{"compound": "Cs15LiPd8I16Cl32", "space_group": "Cm", "method": "HSEsol", "calculated electronic band gap [eV]": 1.97}
{"compound": "Sc4Hf5Ge8Se24", "space_group": "Cm", "method": "r2SCAN+D4", "calculated electronic band gap [eV]": 0.29}
{"compound": "Mn2Al3Si", "space_group": "P4mm", "method": "r²SCAN", "calculated electronic band gap [eV]": 0.00}
{"compound": "PbP2O7", "space_group": "P-1", "method": "HSE06", "calculated electronic band gap [eV]": 4.05}
{"compound": "Y2Ni2O7", "space_group": "Imma", "method": "r²SCAN", "calculated electronic band gap [eV]": 0.79}
{"compound": "NaAlSnP2", "space_group": "Pnma", "method": "HSE06", "calculated electronic band gap [eV]": 1.21}
{"compound": "BaWS4", "space_group": "I41/a", "method": "HSE06", "calculated electronic band gap [eV]": 2.27}
{"compound": "Zn9Se8Cl2", "space_group": "P42/nmc", "method": "HSE06", "calculated electronic band gap [eV]": 2.66}
{"compound": "barium fluorogermanate (BaGeF6)", "space_group": "R-3", "method": "evGW0", "calculated electronic band gap [eV]": 11.94}
{"compound": "Ta8Nb4N11", "space_group": "R-3m", "method": "r²SCAN", "calculated electronic band gap [eV]": 0.00}
{"compound": "Sc3In3Se4S2", "space_group": "Cmcm", "method": "HSE06", "calculated electronic band gap [eV]": 0.97}
{"compound": "rock-salt HfN", "space_group": "Fm-3m", "method": "r²SCAN", "calculated electronic band gap [eV]": 0.00, "measured": "band gap 0 eV (a metal, no gap)"}
{"compound": "Lu2BiSc(BO3)4", "space_group": "P1", "method": "HSE06", "calculated electronic band gap [eV]": 5.41}
{"compound": "RuP2O6", "space_group": "C2/c", "method": "HSE06", "calculated electronic band gap [eV]": 3.60}
{"compound": "KGd(CO3)2", "space_group": "C2/c", "method": "HSE06", "calculated electronic band gap [eV]": 6.15}
{"compound": "LaSiO3F", "space_group": "P-62c", "method": "HSE06", "calculated electronic band gap [eV]": 7.14}
{"compound": "Nb3WSe8", "space_group": "P63/mmc", "method": "vdW-DF-cx", "calculated electronic band gap [eV]": 0.00}
{"compound": "neodymium orthotantalate (NdTaO4)", "space_group": "P2", "method": "r²SCAN", "remark": "4f levels left out", "calculated electronic band gap [eV]": 4.87}
{"compound": "In6Al29P36H3", "space_group": "P3m1", "method": "HSE06", "calculated electronic band gap [eV]": 2.52}
{"compound": "magnesium antimonate (MgSb2O6)", "space_group": "P42/mnm", "method": "HSE06", "calculated electronic band gap [eV]": 3.30, "measured": "optical gap 4.3 eV (powder, optical)"}
{"compound": "Li2PaBr6", "space_group": "P-31m", "method": "HSE06", "calculated electronic band gap [eV]": 3.31}
{"compound": "Ce8Pt2ZrO20", "space_group": "C2/m", "method": "r²SCAN", "calculated electronic band gap [eV]": 1.07}
{"compound": "melilite-type Ba2ZnGe2OS6", "method": "DD-r2SCANH with spin-orbit coupling", "calculated electronic band gap [eV]": 4.13}
{"compound": "CsPd2S3", "space_group": "R-3m", "method": "HSE06 with spin-orbit coupling", "calculated electronic band gap [eV]": 1.77}
{"compound": "GdSc15O24", "space_group": "Pm", "method": "HSE06", "calculated electronic band gap [eV]": 5.81}
{"compound": "SrCa3Lu8O16", "space_group": "Pmn21", "method": "HSE06", "calculated electronic band gap [eV]": 5.35}
{"compound": "Na2ScInSe4", "space_group": "P2/m", "method": "DD-RSH-CAM with spin-orbit coupling", "calculated electronic band gap [eV]": 1.80}
{"compound": "HgGaS2Cl", "space_group": "Pmn21", "method": "r2SCAN+rVV10", "calculated electronic band gap [eV]": 1.61}
{"compound": "Y2Te5O13", "space_group": "P-1", "method": "HSE06", "calculated electronic band gap [eV]": 4.21}
{"compound": "2H-MoTe2", "space_group": "P63/mmc", "method": "HSE06", "calculated electronic band gap [eV]": 1.36, "measured": "band gap 1.0 eV (single crystal, resistivity versus temperature)"}
{"compound": "Ga2Al4O9", "space_group": "P-3c1", "method": "DD-r2SCANH with spin-orbit coupling", "calculated electronic band gap [eV]": 8.36}
{"compound": "Cs3ZnBr5", "space_group": "I4/mcm", "method": "HSE06", "calculated electronic band gap [eV]": 4.98}